First-principles data

| crystal | space group | theory | result | expt. |
|---|---|---|---|---|
| niobium trisulphide-I | P-1 | DD-RSH-CAM with spin-orbit coupling | calculated Eg 1.10 eV | band gap = 1.0 eV (photoconduction edge) |
| Ti2Nb11B11O48 | C2 | r2SCANh | volume per atom 9.0 Å³/atom | - |